crystal & symmetry & method & calculated smallest direct gap [eV] & lab value \\
\hline
silica sodalite (SiO2) & Im-3m & DFT-HSE06 & 7.17 & SiO2 (P42/mnm): optical gap = 8.75 eV (single crystal, 290 K, optical absorption threshold) \\